Simulation summary

formula, space group, case, theory, remark, result, experiment
AlLiSe4Si, I-4, -, HSE12, doubtful, mh* (harmonic average over directions) 0.590 m_0, -
La2Ni2GaAs, P-6m2, -, hybrid DFT (HSE06), -, ΔHf -0.87 eV per atom, -
Ge2LaNi2Ta, P-3m1, -, DFT-PBEsol, -, average volume per atom 17.2 Å3/atom, -
c-AsB, -, -0.8% uniaxial strain parallel to [110], DFT-PBEsol, -, minimum optical phonon frequency ω_min at the Γ point (imaginary modes negative) 691.2 1/cm, -
Fe2TaZr, P4/mmm, -, hybrid DFT (HSE06), -, net magnetization 0.78 μB/atom, -
LuNO2Ti, I212121, -, hybrid DFT (HSE06), -, effective mass of electrons 0.71 m_0, -
TaPt, Cmcm, -1.5% biaxial strain in the (010) plane, r2SCAN+SOC, -, DOS near EF (about ±0.2 eV) 0.784 states/eV per atom; average vF 3.481 10⁵ m/s; strain energy per atom 10.26 meV atom⁻¹; avg. in-plane stress (+ = tension) -6.452 GPa, -
LiMoNaO4, I-4, -, hybrid DFT (HSE06), -, computed Eg (direct) 6.239 eV, -
K2InGaH4, Amm2, -, rSCAN, -, average volume per atom 19.8 Å3/atom, -
CaLu2O6Sn, R3, -, DFT-PBEsol, -, C33 189.0 GPa; C44 66.57 GPa; polycrystalline Poisson's ratio ν (Hill average) 0.306; longitudinal acoustic velocity (polycrystalline average) 5.541 km/s; transverse sound velocity vt of the polycrystalline aggregate 2.929 km/s; Debye temperature (elastic) 410.9 K, -
NbO2, Pa-3, -, hybrid DFT (HSE06), -, average volume per atom 10.6 Å3/atom, NbO2 (I41/a): volume 11.72 Å³/atom (diffraction)
CuRu4Ti3, Pmmm, -, hybrid DFT (HSE06), -, DOS near EF (about ±0.2 eV) 0.433 states/eV per atom, -
C3Si2Ti, P3m1, (10-10) in-plane biaxial strain of -0.5%, rSCAN, -, strain energy per atom 0.867 meV atom⁻¹; avg. in-plane stress (+ = tension) -2.339 GPa, -
AuBr2ClK4, P2/m, -, RS-DDH, -, computed bandgap energy 5.21 eV, -
Ir2ScZr, Cmmm, -, DFT (r2SCAN), -, average volume per atom 17.2 Å3/atom, -
YInSc2Te2, P4mm, "+1.6% biaxial strain in the (001) plane, other dimensions held", PET-OMat-S (machine-learned potential), -, minimum optical phonon frequency ω_min at the Γ point (imaginary modes negative) 24.84 1/cm, -
rutile O2Sn, P42/mnm, (100) in-plane biaxial strain of +3%, DFT-PBEsol, -, minimum optical phonon frequency ω_min at the Γ point (imaginary modes negative) 120.5 1/cm, -
Sc2SrSnO6, R3, -, rigid-ion Morse (force field), -, incompressibility 154 GPa, -
BaCaNi2Sb4V2, C222, -, DFT-PBEsol, -, ΔHf -0.37 eV per atom, -
Ni2NbPO7, Cm, -, MACE-MPA-0 (machine-learned potential), not the ground state, Hill-averaged shear modulus GH 48.69 GPa; E_VRH 128.7 GPa; polycrystalline Poisson's ratio ν (Hill average) 0.321; longitudinal acoustic velocity (polycrystalline average) 6.535 km/s; transverse sound velocity vt of the polycrystalline aggregate 3.354 km/s; Debye temperature (elastic) 484.2 K, -
WCu3Al4, Cmmm, -, DFT-PBEsol, -, average volume per atom 13.4 Å3/atom, -
AlInPSb, Pmm2, at the lattice parameters of InGaPSb, DFT (r2SCAN), -, computed Eg (direct) 0.645 eV, -
CGaHf2, R-3m, -, DFT-PBEsol, -, orientationally averaged ρλ figure of merit 16.54 10⁻¹⁶ Ω m²; product of resistivity and electron mean free path in the ab plane 12.78 10⁻¹⁶ Ω m²; c-axis resistivity scaling figure of merit (ρ0λ) 40.34 10⁻¹⁶ Ω m²; polycrystalline Poisson's ratio ν (Hill average) 0.229; longitudinal acoustic velocity (polycrystalline average) 4.909 km/s; transverse sound velocity vt of the polycrystalline aggregate 2.910 km/s, -
AlAsGa3N3, Cm, -, MS-B86bl, -, computed bandgap energy 0.00 eV, -